{"formula": "tetragonal Ti3C2F", "sg": "No. 115", "xc": "LDA", "remark": "doubtful: it includes the strain energy of another functional's geometry", "enthalpy of formation [eV per atom]": -1.03}
{"formula": "orthorhombic Mg2LaNi (001) surface", "sg": "No. 63", "case": "thickness t = 8.2 Å", "xc": "r²SCAN", "remark": "doubtful: it includes the strain energy of another functional's geometry", "surface energy per unit area [J/m2]": 1.01}
{"formula": "WMoSe4", "sg": "Pmmn", "case": "sheet, 1 layer", "xc": "HSE06@PBE", "calculated minimum direct energy gap [eV]": 2.055, "observed": "bulk WMoSe4 (alloy, P63/mmc): smallest direct gap 1.6 eV (80 K, reflectance)"}
{"formula": "rhombohedral Ga5AsSb4", "sg": "No. 160", "case": "Te_{Sb} defect (site 1 of 4), 6.25% Te doping", "xc": "PBE", "average DOS within approximately ±0.4 eV of the Fermi level [states/eV per atom]": 0.086}
{"formula": "Sc2BiO4Br", "case": "(101)-oriented film, slab thickness of about 7 Å, indexed in the ordered cell, O atoms nearest the surface replaced with S", "xc": "PBEsol", "VBM depth below vacuum [eV]": 6.52}
{"formula": "orthorhombic HfZrTi2Si8", "sg": "No. 38", "case": "neutral V_{Si} defect (site 4 of 6), cell size N_atoms = 36", "xc": "PBEsol", "average DOS within approximately ±0.4 eV of the Fermi level [states/eV per atom]": 0.285}
{"formula": "Al3GaP2Br2", "case": "atomically thin sheet", "xc": "rev-vdW-DF2", "remark": "doubtful: it includes the strain energy of another functional's geometry", "alloy formation energy referenced to the corresponding Al2PBr and Ga2PBr sheets [meV/atom]": -17.21}
{"formula": "tetragonal Mn2Al5", "sg": "No. 127", "xc": "LDA", "magnetic moment per atom [μ_B/atom]": 0.58}
{"formula": "TaNbN", "sg": "P31m", "case": "F substituting for N (site 2 of 2), 1 in 9", "xc": "SevenNet-l3i5 (machine-learned potential)", "substitution energy E_sub [eV]": 0.95}
{"formula": "cubic diamond (carbon)", "xc": "rSCAN", "Hill shear modulus [GPa]": 552.6, "isotropic Young's modulus in the Voigt–Reuss–Hill (VRH) scheme [GPa]": 1180, "elastic constant C11 [GPa]": 1120, "elastic constant C12 [GPa]": 122.8, "elastic constant C44 [GPa]": 591.9, "Poisson's ratio (Hill)": 0.068, "observed": "shear modulus 534.3 GPa (diamond, Brillouin scattering), Young's modulus 1200 GPa (diamond, natural diamond), C11 1079 GPa (diamond, single crystal, 298 K, adiabatic), C12 125.2 GPa (diamond), C44 576 GPa (diamond, single crystal, 298 K, adiabatic), Poisson's ratio 0.07 (diamond, CVD)"}
{"formula": "cubic Mo3Fe3N", "sg": "No. 227", "case": "neutral V_{Fe} defect (6-fold site), pure-element reservoirs, 28-atom supercell", "xc": "PBE", "remark": "not the ground state", "formation energy E_f [eV]": 1.62}
{"formula": "monoclinic MgGa2SnN4", "sg": "No. 6", "xc": "PBE+D3", "remark": "doubtful: the cell isn't fully relaxed", "volume per atom [A^3/atom]": 13.0}
{"formula": "orthorhombic lanthanum orthoantimonate (100) surface", "sg": "No. 60", "case": "thickness t = 8.1 Å", "xc": "PBE+D3", "EA [eV]": 4.31}
{"formula": "ZnTe", "sg": "F-43m", "case": "(110) surface, 8.6 Å film", "xc": "PBEsol", "average nearest-neighbour interatomic distance [Å]": 2.581, "height difference between the highest and lowest nuclei in the film [Å]": 6.871, "minimum nearest-neighbour distance [Å]": 2.573}
{"formula": "NbIr3", "case": "(111) film, about 9 Å thick", "xc": "PBE", "average DOS within approximately ±0.2 eV of the Fermi level [states/eV per atom]": 0.821}
{"formula": "rutile-type zirconium dioxide (100) surface", "sg": "No. 136", "case": "thickness t = 9.8 Å", "xc": "HSE06@PBE", "calculated energy gap [eV]": 5.88, "observed": "ZrO2 (phase not stated): band gap 5.8 eV (gate oxide)"}